Simulation summary

compound; space group; case; theory; volume [Å³/atom]; experiment
Rb₅Ti₂₄Cl₂₉; C2/m; -; r2SCAN+rVV10; 22; -
Ca₂NiSi₃; Pmmn; -; r²SCAN; 19; -
Ba₂₄SbN₇F₂₄; Cm; -; r2SCANh; 24; -
Rh3Ga2Sn; P4/mmm; -; r²SCAN; 15; -
Nb₁₆Co₁₅Ge₁₆; Pmm2; -; r²SCAN; 15; -
GeMo₂Te₄Cl₂; P3̄m1; -; rev-vdW-DF2; 26; -
Ba₁₆O₁₅(O₂); I4/mmm; treated as non-magnetic; r²SCAN; 21; -
Sr₂Si₅N₈; Pmn2₁; -; r²SCAN; 12; -
Lu₇AgGe₄O₂₀; P1̄; -; r²SCAN; 13; -
Ca15PoS14; Immm; -; r²SCAN; 24; -
NbAs; P4/nmm; -; r²SCAN; 17; NbAs (I41md): volume 17.39 Å³/atom (diffraction)
Mg₂Sc₂Zr₆C₃N₇; P3̄m1; -; r²SCAN; 13; -
Ti₂IrSn; I4/mmm; -; PBEsol; 17; -
Hf₂Hg₂B₃; P3̄m1; -; r²SCAN; 14; -
Hf₂Ru₅Ga₂; Cmcm; -; r²SCAN; 15; -
Lu₅TaN₆; C2/m; -; r²SCAN; 13; -
CoSc₃O₆; R3̄; -; r²SCAN; 11; -
Ag₅CuB₁₀O₁₈; P2₁; -; r²SCAN; 10; -
La3Fe5O12; Ia-3d; -; r2SCAN+U; 13; -
LaSc7In8F48; R3; -; r2SCAN0; 16; -
BiAsO₃; Pnma; -; r2SCAN+rVV10; 15; -
MgBe₁₉S₂₀; Cc; -; r²SCAN; 16; -
Ag₄Zn₇Al₄SnTe₁₆; P4̄; -; HSEsol; 30; -
Hf2BTe; P63/mmc; -; r²SCAN; 19; -